Calculated properties

CaMgMn in Pnma; PBE; atomic volume 25.4 Å³/atom
Mg$_{4}$SnSiO$_{8}$ in P3m1, No. 156; r2SCAN; atomic volume 11.2 Å³/atom
wurtzite aluminum antimonide; PBE; atomic volume 30.1 Å³/atom [measured: AlSb (F-43m): volume 28.86 Å³/atom (diffraction)]
MnIr$_{2}$Au in Pmm2, No. 25; PBE (remark: not the ground state); atomic volume 15.2 Å³/atom
TiMoN2 in P-6m2; PBEsol; atomic volume 9.6 Å³/atom
AgAl in P$\bar{6}$m2, No. 187, -1% biaxial strain in the (0001) plane; TPSS; atomic volume 16.3 Å³/atom [measured: unstrained AgAl (R-3m): volume 17.18 Å³/atom (diffraction)]
GeSc$_{2}$SeTe$_{3}$ in Imm2, No. 44; AM05; atomic volume 26.8 Å³/atom
In$_{2}$Ga$_{2}$PSbAs$_{2}$ in C2, No. 5, +1.5% uniaxial strain along [010]; SevenNet-0+D3(BJ) (machine-learned potential); atomic volume 26.2 Å³/atom
GeSi$_{2}$N$_{4}$ in P2$_{1}$/m, No. 11, +1.6% biaxial strain in the (001) plane; GFN1-xTB (tight binding); atomic volume 12.1 Å³/atom
ordered GeS$_{0.5}$Te$_{0.5}$ in P4/mmm, No. 123; PBE; atomic volume 24.0 Å³/atom
ordered Sn$_{0.25}$Si$_{0.75}$O$_{2}$ in P2/m, No. 10; PBEsol; atomic volume 9.0 Å³/atom
strontium peroxide (SrO$_{2}$) in Cmmm, No. 65, at 4 GPa; r2SCAN; atomic volume 13.8 Å³/atom [measured: SrO2 (I4/mmm) at ambient pressure: volume 13.76 Å³/atom (diffraction)]
AuCu2 in I4/mmm, +0.5% uniaxial strain along [110]; PET-MAD-S 1.6 (machine-learned potential); atomic volume 13.5 Å³/atom
CaAl$_{2}$HfO$_{6}$ in Imm2, No. 44, +1.2% uniaxial strain along [100]; PBEsol; atomic volume 10.0 Å³/atom
KTiSSe in Pmm2; SevenNet-0 (machine-learned potential); atomic volume 30.5 Å³/atom
InVCSn in P3m1, at 0.5 GPa; PBE; atomic volume 19.9 Å³/atom